[r2SCAN meta-GGA] HfRuNiSi2 [I-4m2], neutral Hf-on-Ru antisite, 25-atom cell, from the pure elements: formation enthalpy = 2.20 eV
[HSEsol] rhombohedral ZrBaO3 [R-3c], (10-10) face, slab thickness = 6.8 Å: theoretical energy gap = 5.26 eV; vs experiment: bulk ZrBaO3 (Pm-3m): band gap 4.93 eV (powder, diffuse reflectance)
[r2SCAN meta-GGA] tetragonal Ni2RhIr [I-4m2]: density of electronic states g(E) within roughly 0.4 eV on either side of the Fermi level = 1.276 states/eV per atom
[MGGAC] tetragonal SnMgK2Te4 [I-42m], neutral vacant potassium site, 32-atom supercell: largest on-site spin moment = 0.037 μ_B
[HISS] tetragonal Ni2Ru4Lu3Y3 [I4/mmm]: theoretical energy gap = 0.00 eV
[HSE06 hybrid DFT] cubic Al2AgNi [Fm-3m]: density of electronic states g(E) within roughly 0.4 eV on either side of the Fermi level = 0.199 states/eV per atom, enthalpy of mixing ΔH_mix from the Pm-3m end members NiAl and AgAl = 34.57 meV atom⁻¹
[HSE06 hybrid DFT] RuRhAl2 [Fm-3m], (110) surface, 8.4 Å film: theoretical energy gap = 0.00 eV
[r2SCAN meta-GGA] orthorhombic V3C2 [Cmcm], (010) face, slab thickness = 9.3 Å: density of electronic states g(E) within roughly 0.2 eV on either side of the Fermi level = 0.658 states/eV per atom
[HSE06 hybrid DFT] rhombohedral CdK2Cs2P2 [R-3m], neutral potassium-on-cesium antisite defect, 49-atom supercell: theoretical largest gap near EF = 1.307 eV, theoretical E_LUMO − E_HOMO = 1.307 eV
[r2SCAN meta-GGA] hexagonal Cr6YGe6 [P6/mmm], (10-11) face, slab thickness = 3.9 Å: theoretical energy gap = 0.00 eV; vs experiment: bulk Cr6YGe6 (P6/mmm): band gap 0 eV (a metal, no gap)
[r2SCAN meta-GGA] tetragonal TiZr3La2Ba2N10 [I4mm]: density of electronic states g(E) within roughly 0.4 eV on either side of the Fermi level = 0.547 states/eV per atom, enthalpy of mixing ΔH_mix from the P4/mmm end members BaLaTi2N5 and BaLaZr2N5 = 2.388 meV atom⁻¹
[HSE06+D3] monoclinic InTlCl6 [C2]: average bond length from In to its 6 closest atoms = 2.531 Å, average bond length from Tl to its 6 closest atoms = 2.597 Å
[HSE06 hybrid DFT] Ti4Co7Ge3Si3 [R3m], neutral Ti vacancy (12-fold site), 34-atom cell: density of electronic states g(E) within roughly 0.4 eV on either side of the Fermi level = 0.290 states/eV per atom
[r2SCAN meta-GGA] LaIrCu [C2/m]: density of electronic states g(E) within roughly 0.4 eV on either side of the Fermi level = 0.511 states/eV per atom
[DFT (PBEsol)] L21 SnCuRh2, rhodium-site platinum, site fraction 1/16: energy of substitution = -0.06 eV
[DFT-LDA] monoclinic Hf4S2Se5Te [Pm], selenium-site bromine (site 5 of 5), site fraction 1/10 (remark: doubtful): total spin moment per cell = 0.001 μ_B, largest on-site spin moment = 0.000 μ_B
[SevenNet-l3i5 (machine-learned potential)] NbW5Ga2 [P-4m2]: arithmetic mean of the Voigt and Reuss shear moduli = 69.88 GPa, E_Hill = 191.0 GPa, highest zone-center phonon frequency of the computed cell = 264.2 cm⁻¹, enthalpy of mixing ΔH_mix from the Pm-3n end members W3Ga and Nb3Ga = -53.88 meV atom⁻¹, Poisson's ratio (Voigt–Reuss–Hill average) = 0.367, polycrystalline P-wave velocity = 4.726 km s⁻¹
[PET-OMat-S (machine-learned potential)] monoclinic TiMn2Se4 [Cm]: compression modulus = 36 GPa
[PET-MAD-S 1.6+D3(BJ) (machine-learned potential)] orthorhombic In2AgSbTe2 [Cmc2_1] (remark: without LO-TO splitting): highest optical phonon frequency at Γ = 191 cm⁻¹
[DFT-LDA] NaTiS2, (11-20) film, about 10 Å thick: WF = 3.87 eV
[DFT-LDA] trigonal In3AuSr3Ge2 [P31m], neutral vacant germanium site, 27-atom host supercell, chemical potentials taken from the elemental phases (remark: doubtful: it includes the strain energy of another functional's geometry): formation enthalpy = 1.36 eV
[N12] monoclinic ordered In0.4Al0.6N [C2], (100) face, slab thickness = 10.9 Å: theoretical energy gap = 0.56 eV
[optB88-vdW] SrMn2F6 [P-31m]: magnetic moment = 1.11 Bohr magnetons per atom
[MS2] orthorhombic PbS2 [Pnnm], (001) face, slab thickness = 10.9 Å: valence band maximum below the vacuum level = 4.34 eV
[DFT (PBEsol)] monoclinic LaO2 [C2/m], (010) face, slab thickness = 8.2 Å: theoretical energy gap = 2.64 eV
[r2SCAN meta-GGA] SnZrS4, neutral sulfur-on-tin antisite defect in a sheet, 36-atom supercell: theoretical largest gap near EF = 1.516 eV, theoretical E_LUMO − E_HOMO = 1.516 eV
[r²SCAN+rVV10] tetragonal SnNi2Hf2 [P4_2/mnm], (100) face, slab thickness = 10.5 Å: WF = 3.89 eV
[HSE06 hybrid DFT] monoclinic VTa2O6 [C2/m], oxygen-site sulfur (next to 1 Ta), site fraction 1/24: unit cell dimension a = 9.911 Å, lattice constant b = 3.764 Å, c-axis lattice parameter = 6.831 Å, average distance from the impurity site to its closest neighbour = 2.271 Å, change in cell volume per atom = 1.748 %
[DFT (PBEsol)] ThCr2Si2-type Ru2BaAs2 [I4/mmm], ruthenium-site chromium, 25% Cr substitution (remark: doubtful): c-axis lattice parameter = 12.28 Å
[r²SCAN+D3(BJ)] rhombohedral Te4O9 [R-3]: theoretical largest gap near EF = 2.809 eV, theoretical E_LUMO − E_HOMO = 2.809 eV
[PET-OMat-S (machine-learned potential)] orthorhombic AlGa2N2P [Imm2], neutral phosphorus-on-nitrogen antisite defect, 30-atom host supercell, chemical potentials taken from the elemental phases: formation enthalpy = 1.13 eV
[PBEsol+D3(BJ)] wurtzite MgSe [P63mc], Ag substituting for Mg, 1 in 24: theoretical largest gap near EF = 2.044 eV, theoretical E_LUMO − E_HOMO = 0.073 eV; vs experiment: undoped MgSe (zincblende, F-43m): band gap 4.0 eV